DFT results

We ran DFT (PBEsol) on cubic magnesium cadmium oxide (MgCd$_3$O$_4$) [Pm$\bar{3}$m] and found that its calculated E$_{gap}$ is 0.0 eV. When the (10-10) surface of CrF3 [R-3c] (7.1 Å film) is calculated with hybrid DFT (HSE06), the calculated E$_{gap}$ is 3.2 eV. When tetragonal intermetallic KIn$_4$(100) [I4/mmm] (9.9 Å thick layer) is calculated with r2SCAN+D3(BJ), the calculated E$_{gap}$ is 0.0 eV. We ran PBEsol+D3(BJ) on A-lanthanum oxide and found that its calculated E$_{gap}$ is 3.8 eV. When it is measured, the band gap is 6.0 eV (indirect, approximate). When trigonal Pb$_2$SSe [P3m1] is calculated with DFT (r2SCAN), the calculated E$_{gap}$ is 1.4 eV. When PbS0.5Se0.5 (alloy, Fm-3m) is measured, the band gap is 0.33 eV (300 K). We ran HSEsol on rhombohedral PbSnSeTe [R3m] and found that its calculated E$_{gap}$ is 0.3 eV. We ran revPBE on VMnP [P4/nmm] (remark: doubtful) and found that its calculated E$_{gap}$ is 0.0 eV. We ran HSE06@PBE on a sheet of orthorhombic Ge$_2$SSe [Pmc2$_1$] (thickness of 3 layers) and found that its calculated E$_{gap}$ is 1.4 eV. When bulk Ge2SSe (alloy, Pnma) is measured, the band gap is 1.38 eV (polarised absorption and photoreflectance). When TaMoGe2Si2 [Amm2] is calculated with DFT (PBE), the calculated E$_{gap}$ is 0.0 eV. We ran DFT (PBE) on B2 YAu(110) (5.1 Å thick layer) and found that its calculated E$_{gap}$ is 0.0 eV. We ran HSE06@PBE on GaAl2InO6 [Pm] and found that its calculated E$_{gap}$ is 4.2 eV. We ran hybrid DFT (HSE06) on the (010) surface of monoclinic scandium indium nitride (ScInN$_2$) [C2/m] (8.1 Å thick layer) and found that its calculated E$_{gap}$ is 0.6 eV.